Calculated properties

TaGeSi [I4mm] was studied in DFT-LDA, where its formation energy per atom equals -0.36 eV per atom.
Within DFT (PBEsol), Ti₃TaIr₂ [Cmmm] is found to have a lowest zone-center optical phonon frequency (negative if imaginary) of 105.2 cm⁻¹, a λ of 0.358 and an electronic mean free path at room temperature of 9.391 nm.
Within r2SCAN meta-GGA, In₅GaAs₂Bi₄ [C2] (with the lattice vectors of In₅GaAs₂Sb₄) is found to have a density of electronic states g(E) within roughly 0.4 eV on either side of the Fermi level of 0.053 states/eV per atom.
Within r2SCAN+D3(BJ), ZrSn3S8 [R-3m] (on the lattice of ZrSn3Se8) is found to have a mean nearest-neighbour distance of 2.613 Å and a mean distance d_avg of the 3 nearest atoms from the S site of 2.616 Å.
Within LDA (VWN), Rb2NaIrF6 [Fm-3m] is found to have a computed bandgap energy of 2.06 eV.
Within r2SCAN+D3(BJ), Ruddlesden–Popper Sr₄Ti₃O₁₀ is found to have a computed bandgap energy of 2.28 eV. When Sr4Ti3O10 (I4/mmm) is measured, the band gap is 3.39 eV (film, 49.3 nm, in the basal plane, ellipsometry and reflectivity).
Within rev-vdW-DF2, CsRbCd₂P₂ [P4mm] (biaxially strained by -1.6% in the (001) plane) is found to have an elastic strain energy of 2.881 meV per atom and a ⟨σ_∥⟩ (tension positive) of -1.020 GPa.
Within PET-MAD-S 1.6+D3(BJ) (machine-learned potential), Cd₂HgZn₃S₆ [P3m1] (biaxially strained by -2% in the (101̄0) plane) is found to have a V/N of 21.7 Å^3/atom.
Within r2SCAN meta-GGA, Y₂PtAu [Fm3̄m] is found to have a formation energy per atom of -1.12 eV per atom.
Within DFT (PBEsol), MgCd₂S₃ [I4̄m2] (uniaxially strained by +1.5% along [001]) is found to have a lowest zone-center optical phonon frequency (negative if imaginary) of 49.51 cm⁻¹, a lattice thermal conductivity (κ_xx + κ_yy + κ_zz)/3 at room temperature of 9.528 W m-1 K-1, a lattice thermal conductivity κ_⊥ (normal to c) at room temperature of 10.35 W m-1 K-1 and an isotopically pure lattice thermal conductivity κ_pure at room temperature, averaged over x, y and z of 9.790 W m-1 K-1.
Within OFR2, Pt₂SeS [Fmmm] is found to have a V/N of 19.9 Å^3/atom.
stannite Cu₂HgSnSe₄ [I4̄2m] was studied in r2SCAN meta-GGA, where its V/N equals 24.7 Å^3/atom. Experimentally, it has a volume of 24.25 Å³/atom (diffraction).